{"formula": "Hf5Nb3N8 (hafnium niobium nitride)", "sg": "P2/m, no. 10", "case": "-1.5% uniaxial strain along [100]", "xc": "DFT (PBE)", "volume [Å³/atom]": 11.3}
{"formula": "SiO2", "sg": "P6222", "case": "+1% uniaxial strain along [0001]", "xc": "DFT (PBE)", "volume [Å³/atom]": 14.1, "experiment": "unstrained SiO2 (P6222): volume = 13.23 Å³/atom (diffraction)"}
{"formula": "CaNi2P2 (calcium nickel phosphide)", "sg": "I4/mmm, no. 139", "xc": "PET-OMat-S (machine-learned potential)", "volume [Å³/atom]": 14.3}
{"formula": "MgCu2SnS4 (magnesium copper tin sulfide)", "sg": "I-4, no. 82", "xc": "DFT (PBEsol)", "volume [Å³/atom]": 20.2}
{"formula": "Pb3ZrTi2O9", "sg": "P4mm", "case": "+0.75% biaxial strain in the (001) plane", "xc": "MACE-MPA-0 (machine-learned potential)", "volume [Å³/atom]": 14.7}
{"formula": "HfTa2NbC4 (hafnium tantalum niobium carbide)", "sg": "I4/mmm, no. 139", "case": "+0.75% biaxial strain in the (110) plane", "xc": "DFT (PBEsol)", "volume [Å³/atom]": 11.4}
{"formula": "In2GaAlO6", "sg": "Cm", "xc": "DFT (PBE)", "volume [Å³/atom]": 12.2}
{"formula": "Nb3TiN4 (niobium titanium nitride)", "sg": "P-6m2, no. 187", "case": "-2% biaxial strain in the (0001) plane", "xc": "DFT (PBE)", "volume [Å³/atom]": 10.3}
{"formula": "Bi6TeSe5", "sg": "P3m1", "case": "-1% biaxial strain in the (0001) plane", "xc": "GFN1-xTB (tight binding)", "volume [Å³/atom]": 27.2}
{"formula": "intermetallic TaNbHf3Mn", "sg": "R3m, no. 160", "xc": "DFT (PBE)", "volume [Å³/atom]": 19.2}
{"formula": "TiPtSe4 (titanium platinum selenide)", "sg": "P-3m1, no. 164", "case": "-2% biaxial strain in the (0001) plane", "xc": "GFN1-xTB (tight binding)", "remark": "doubtful: it relaxed to a cell whose proportions differ from the given one's by over 8%", "volume [Å³/atom]": 18.5}
{"formula": "barium sulfite", "sg": "P21/m, no. 11", "xc": "r2SCAN meta-GGA", "volume [Å³/atom]": 16.4}
{"formula": "Li2TaNbO6 (lithium tantalum niobium oxide)", "sg": "R3, no. 146", "xc": "DFT (PBEsol)", "volume [Å³/atom]": 10.5}
{"formula": "HfWO5 (hafnium tungsten oxide)", "sg": "I4mm, no. 107", "xc": "PET-MAD-S 1.6 (machine-learned potential)", "volume [Å³/atom]": 19.1}
{"formula": "CuMnO2 (copper manganese oxide)", "sg": "P-1, no. 2", "case": "at 4.5 GPa", "xc": "r2SCAN meta-GGA", "volume [Å³/atom]": 11.1, "experiment": "CuMnO2 (C2/m) at ambient pressure: volume = 11.38 Å³/atom (diffraction)"}
{"formula": "B2 CoGa", "sg": "Pm-3m, no. 221", "xc": "r2SCAN meta-GGA", "volume [Å³/atom]": 11.5, "experiment": "volume = 11.92 Å³/atom (diffraction)"}